DFT results

According to r2SCAN+rVV10, Cd1 Cs2 Te2 (space group Ibam) (T = 300 K) has a phonon thermal conductivity along the a axis of 0.51 W/(m·K), a lattice thermal conductivity along the b axis of 0.41 W/(m·K) and a lattice thermal conductivity along the c axis of 0.96 W/(m·K). At the DFT (r2SCAN) level, Ir1 O6 Sr1 Ti1 (space group P312) (T = 300 K) shows a phonon thermal conductivity along the a axis of 4.3 W/(m·K), a lattice thermal conductivity along the b axis of 4.3 W/(m·K) and a lattice thermal conductivity along the c axis of 2.4 W/(m·K). At the r2SCAN+rVV10 level, PbFCl-type calcium hydride bromide (T = 600 K) shows a phonon thermal conductivity along the a axis of 2.6 W/(m·K), a lattice thermal conductivity along the b axis of 2.6 W/(m·K) and a lattice thermal conductivity along the c axis of 0.88 W/(m·K). Measurements on Li2TiO3 (C2/c) find a thermal conductivity of 3 W/(m K) (polycrystal, 300 K, laser flash diffusivity and heat capacity). According to DFT (r2SCAN), beta-lithium metatitanate (T = 300 K) has a phonon thermal conductivity along the a axis of 3.1 W/(m·K), a lattice thermal conductivity along the b axis of 3.4 W/(m·K) and a lattice thermal conductivity along the c axis of 2.5 W/(m·K). At the DFT (r2SCAN) level, lautite (CuAsS) (T = 600 K) shows a phonon thermal conductivity along the a axis of 3.5 W/(m·K), a lattice thermal conductivity along the b axis of 4.3 W/(m·K) and a lattice thermal conductivity along the c axis of 3.6 W/(m·K). According to DFT (r2SCAN), Ag1 Al1 O4 Zn2 (space group I-42m) (T = 300 K) has a phonon thermal conductivity along the a axis of 4.5 W/(m·K), a lattice thermal conductivity along the b axis of 4.5 W/(m·K) and a lattice thermal conductivity along the c axis of 3.7 W/(m·K). At the DFT (r2SCAN) level, Ba1 O6 Rh1 Ru1 (space group P312) (T = 300 K) shows a phonon thermal conductivity of 5.5 W/(m·K), a lattice contribution to thermal conductivity in the isotopically pure limit of 5.6 W/(m·K), a lattice thermal conductivity at a crystallite size of 100 nm of 4.5 W/(m·K), a lattice thermal diffusivity (D<sub>lat</sub>) of 2.6 mm²/s, a constant-volume heat capacity of 2.15 MJ/(m³ K) and a mode-heat-capacity-weighted average anharmonic linewidth as a percentage of frequency of 1.5. According to DFT (r2SCAN), Ti3 W1 (space group Fm-3m) (T = 600 K) (remark: metallic, and in good metals electrons carry most of the heat; the lattice part leaves out scattering by electrons, so may be too high) has a phonon thermal conductivity of 3.1 W/(m·K), a lattice contribution to thermal conductivity in the isotopically pure limit of 3.1 W/(m·K), a lattice thermal conductivity at a crystallite size of 100 nm of 2.8 W/(m·K), a lattice thermal diffusivity (D<sub>lat</sub>) of 1.2 mm²/s, a constant-volume heat capacity of 2.47 MJ/(m³ K) and a mode-heat-capacity-weighted average anharmonic linewidth as a percentage of frequency of 4.1. According to DFT (r2SCAN), hexagonal lithium cadmium borate (T = 600 K) has a phonon thermal conductivity of 3.3 W/(m·K), a lattice contribution to thermal conductivity in the isotopically pure limit of 3.3 W/(m·K), a lattice thermal conductivity at a crystallite size of 100 nm of 2.7 W/(m·K), a lattice thermal diffusivity (D<sub>lat</sub>) of 0.98 mm²/s, a constant-volume heat capacity of 3.32 MJ/(m³ K) and a mode-heat-capacity-weighted average anharmonic linewidth as a percentage of frequency of 6.1. At the DFT (r2SCAN) level, As1 Be2 P3 Si2 (space group C2) (T = 300 K) shows a phonon thermal conductivity along the a axis of 84 W/(m·K), a lattice thermal conductivity along the b axis of 80 W/(m·K) and a lattice thermal conductivity along the c axis of 85 W/(m·K). According to r2SCAN+U, Fe<sub>2</sub>TiO<sub>5</sub> (iron(III) titanate) (space group C2/c) (T = 600 K) has a phonon thermal conductivity along the a axis of 2.9 W/(m·K), a lattice thermal conductivity along the b axis of 3.0 W/(m·K) and a lattice thermal conductivity along the c axis of 3.1 W/(m·K). According to r2SCAN+rVV10, Ba2 Bi2 Sr1 (space group Cmc2<sub>1</sub>) (T = 600 K) has a phonon thermal conductivity of 0.34 W/(m·K), a lattice contribution to thermal conductivity in the isotopically pure limit of 0.34 W/(m·K), a lattice thermal conductivity at a crystallite size of 100 nm of 0.30 W/(m·K), a lattice thermal diffusivity (D<sub>lat</sub>) of 0.37 mm²/s, a constant-volume heat capacity of 0.91 MJ/(m³ K) and a mode-heat-capacity-weighted average anharmonic linewidth as a percentage of frequency of 7.2. In experiments on BiSe (P-3m1), the thermal conductivity is 0.6 W/(m K) (300 K, less the electrons' part). At the r2SCAN+rVV10 level, nevskite (bismuth monoselenide) (T = 300 K) shows a phonon thermal conductivity of 1.5 W/(m·K), a lattice contribution to thermal conductivity in the isotopically pure limit of 1.5 W/(m·K), a lattice thermal conductivity at a crystallite size of 100 nm of 1.2 W/(m·K), a lattice thermal diffusivity (D<sub>lat</sub>) of 1.1 mm²/s, a constant-volume heat capacity of 1.35 MJ/(m³ K) and a mode-heat-capacity-weighted average anharmonic linewidth as a percentage of frequency of 3.4. According to r2SCAN+rVV10, As1 P1 Sr2 Zn1 (space group Cmc2<sub>1</sub>) (T = 600 K) has a phonon thermal conductivity along the a axis of 1.3 W/(m·K), a lattice thermal conductivity along the b axis of 0.53 W/(m·K) and a lattice thermal conductivity along the c axis of 0.88 W/(m·K). At the r2SCAN+rVV10 level, Ba4 O1 Rb1 Sb3 (space group I4/mcm) (T = 300 K) shows a phonon thermal conductivity of 1.1 W/(m·K), a lattice contribution to thermal conductivity in the isotopically pure limit of 1.1 W/(m·K), a lattice thermal conductivity at a crystallite size of 100 nm of 0.86 W/(m·K), a lattice thermal diffusivity (D<sub>lat</sub>) of 1.0 mm²/s, a constant-volume heat capacity of 1.10 MJ/(m³ K) and a mode-heat-capacity-weighted average anharmonic linewidth as a percentage of frequency of 1.9. According to DFT (r2SCAN), berthierite (FeSb2S4) (space group Pnma) (at 300 K) has a phonon thermal conductivity along the a axis of 0.94 W/(m·K), a lattice thermal conductivity along the b axis of 2.2 W/(m·K) and a lattice thermal conductivity along the c axis of 0.73 W/(m·K). According to DFT (r2SCAN), Ca1 N4 Zn1 Zr2 (space group Cmcm) (T = 300 K) has a phonon thermal conductivity of 2.9 W/(m·K), a lattice contribution to thermal conductivity in the isotopically pure limit of 2.9 W/(m·K), a lattice thermal conductivity at a crystallite size of 100 nm of 2.5 W/(m·K), a lattice thermal diffusivity (D<sub>lat</sub>) of 1.1 mm²/s, a constant-volume heat capacity of 2.57 MJ/(m³ K) and a mode-heat-capacity-weighted average anharmonic linewidth as a percentage of frequency of 5.0. According to DFT (r2SCAN), Al2 Ca1 Ge2 O8 (space group P-3) (T = 300 K) has a phonon thermal conductivity along the a axis of 7.1 W/(m·K), a lattice thermal conductivity along the b axis of 7.1 W/(m·K) and a lattice thermal conductivity along the c axis of 4.9 W/(m·K). According to DFT (r2SCAN), Be2 Ho2 O7 Si1 (space group P-42<sub>1</sub>m) (T = 600 K) has a phonon thermal conductivity along the a axis of 3.8 W/(m·K), a lattice thermal conductivity along the b axis of 3.8 W/(m·K) and a lattice thermal conductivity along the c axis of 4.0 W/(m·K). According to r2SCAN+rVV10, Ag1 In5 S4 Se4 (space group P-42m) (T = 600 K) has a phonon thermal conductivity of 0.82 W/(m·K), a lattice contribution to thermal conductivity in the isotopically pure limit of 0.82 W/(m·K), a lattice thermal conductivity at a crystallite size of 100 nm of 0.69 W/(m·K), a lattice thermal diffusivity (D<sub>lat</sub>) of 0.54 mm²/s, a constant-volume heat capacity of 1.52 MJ/(m³ K) and a mode-heat-capacity-weighted average anharmonic linewidth as a percentage of frequency of 5.5. According to r2SCAN+rVV10, Ag1 Bi5 Te8 (space group F-43m) (T = 300 K) has a phonon thermal conductivity of 0.43 W/(m·K), a lattice contribution to thermal conductivity in the isotopically pure limit of 0.43 W/(m·K), a lattice thermal conductivity at a crystallite size of 100 nm of 0.35 W/(m·K), a lattice thermal diffusivity (D<sub>lat</sub>) of 0.39 mm²/s, a constant-volume heat capacity of 1.09 MJ/(m³ K) and a mode-heat-capacity-weighted average anharmonic linewidth as a percentage of frequency of 5.2. At the r2SCAN+U level, Ba2 Cr1 O6 Ta1 (space group Fm-3m) (T = 300 K) shows a phonon thermal conductivity of 11 W/(m·K), a lattice contribution to thermal conductivity in the isotopically pure limit of 11 W/(m·K), a lattice thermal conductivity at a crystallite size of 100 nm of 6.6 W/(m·K), a lattice thermal diffusivity (D<sub>lat</sub>) of 4.4 mm²/s, a constant-volume heat capacity of 2.54 MJ/(m³ K) and a mode-heat-capacity-weighted average anharmonic linewidth as a percentage of frequency of 1.1. According to DFT (r2SCAN), tetragonal SiS2 (space group I-42d) (at 300 K) has a phonon thermal conductivity of 15 W/(m·K), a lattice contribution to thermal conductivity in the isotopically pure limit of 15 W/(m·K), a lattice thermal conductivity at a crystallite size of 100 nm of 8.8 W/(m·K), a lattice thermal diffusivity (D<sub>lat</sub>) of 9.6 mm²/s, a constant-volume heat capacity of 1.51 MJ/(m³ K) and a mode-heat-capacity-weighted average anharmonic linewidth as a percentage of frequency of 0.54. At the DFT (r2SCAN) level, Ca2 F2 S1 (space group P-3m1) (T = 300 K) shows a phonon thermal conductivity along the a axis of 6.1 W/(m·K), a lattice thermal conductivity along the b axis of 6.1 W/(m·K) and a lattice thermal conductivity along the c axis of 7.7 W/(m·K).